Calculated properties

When VN (P63/mmc, #194) ((0001)-plane biaxial strain: -1%) is calculated with GFN1-xTB (tight binding), the lowest optical phonon at the zone centre (negative if imaginary) is 126.2 cm⁻¹.
Experimentally, Ag (Fm-3m) has a volume of 17.05 Å³/atom (293 K, diffraction). When Ag (Fm-3m) is calculated with PBE, the volume is 17.8 Å³/atom.
When TiSi (Cmmm, #65) ((001)-plane biaxial strain: +1.5%) is calculated with PBE, the density of states within about 0.2 eV of the Fermi level is 0.584 states/eV per atom, the energy relative to the unstrained cell is 4.043 meV/atom and the mean in-plane stress, positive in tension is 2.857 GPa.
When HfZr3S8 (P1, #1) is calculated with r2SCAN, the formation energy is -1.75 eV/atom.
When α-Ti3AlC2 is calculated with PBEsol, the density of states within about 0.4 eV of the Fermi level is 0.320 states/eV per atom.
When PdNiAuZn (P42/mmc, #131) is calculated with PBE (remark: doubtful: the cells may differ in a second way, such as a distortion that only some of them made, so their differences needn't come from the stated change), the density of states within about 0.4 eV of the Fermi level is 0.756 states/eV per atom and the energy relative to the F-43m order is -17.73 meV/atom.
We ran PBE on BaSrZrPbO6 (Pmmm, #47) (fixed BaSrZrTiO6 cell) and found that its electron effective mass is 0.32 m_e.
In experiments on Mn2As (P4/nmm), the volume is 14.86 Å³/atom (diffraction). When Mn2As (P4/nmm, #129) is calculated with PET-OMat-S (machine-learned potential), the volume is 13.9 Å³/atom.
We ran HSE06 on Mn2SeTe (P2/m, #10) (ε_[001] = -1.5%, uniaxial) and found that its largest spin moment on one atom is 4.474 μB.
When LiNbSe3 (C2/m, #12) is calculated with PBE, the volume is 23.1 Å³/atom.
When hcp Rh (P63/mmc) (+1.6% uniaxial strain along [11-20]) is calculated with MEAM (force field), the lowest optical phonon at the zone centre (negative if imaginary) is 171.6 cm⁻¹.
We ran BLYP on AgGaOS (P3m1, #156) and found that its density of states within about 0.2 eV of the Fermi level is 0.394 states/eV per atom.
We ran PET-OMat-S (machine-learned potential) on γ-TiCu (P4/nmm, #129) (remark: without LO-TO splitting) and found that its highest zone-center phonon is 310 cm-1.
When Pd (Fm-3m) is measured, the bulk modulus is 180.8 GPa (fcc). We ran PW91 on fcc Pd and found that its bulk modulus is 170 GPa.
When LaBiTi2O6 (R32, #155) is calculated with PBE, the volume is 12.4 Å³/atom.
We ran PBEsol on Mg3SbBi (P3m1, #156) ((0001)-plane biaxial strain: -0.8%) and found that its energy relative to the unstrained cell is 1.013 meV/atom and its mean in-plane stress, positive in tension is -0.775 GPa.
When Sb4SeTe5 (R-3m, #166) is calculated with PET-OMat-S+D3(BJ) (machine-learned potential), the shear modulus (Hill average) is 19.41 GPa, the Young's modulus (Hill average) is 49.29 GPa and the Poisson's ratio (Hill average) is 0.270.
When BeHgF3 (Pm-3m, #221) is calculated with AM05+U, the volume is 10.7 Å³/atom.
As measured, RuSi (P213) has a band gap of 0.26 eV (electrical transport). When FeSi-type RuSi is calculated with HSE06 (remark: doubtful: the step to a band edge, which was taken from another method's bands, may not hold here), the computed smallest direct gap is 0.705 eV.
We ran PBEsol on Cd4HgTe5 (I-4) (-1% biaxial strain in the (001) plane) and found that its strain normal to the (001) plane is 1.345 %.
When β-NiAl (uniaxial [001] strain of -2.4%, laterally clamped) is calculated with r2SCAN, the density of states within about 0.2 eV of the Fermi level is 0.390 states/eV per atom, the mean Fermi velocity is 7.694 10⁵ m/s, the energy relative to the unstrained cell is 4.733 meV/atom and the uniaxial stress, positive in tension is -5.449 GPa.
When Er2Cr3Sn5 (C2/c, #15) is calculated with PBE, the formation energy is -0.07 eV/atom.
When GaAlN2 (Cm) (Cm order with 56% unlike pairs) is calculated with PBE, the volume is 11.2 Å³/atom.
We ran RPBE on AgCuAu2Sn2 (Cmcm, #63) ((001)-plane biaxial strain: +2.4%) (remark: doubtful) and found that its energy relative to the unstrained cell is 5.664 meV/atom.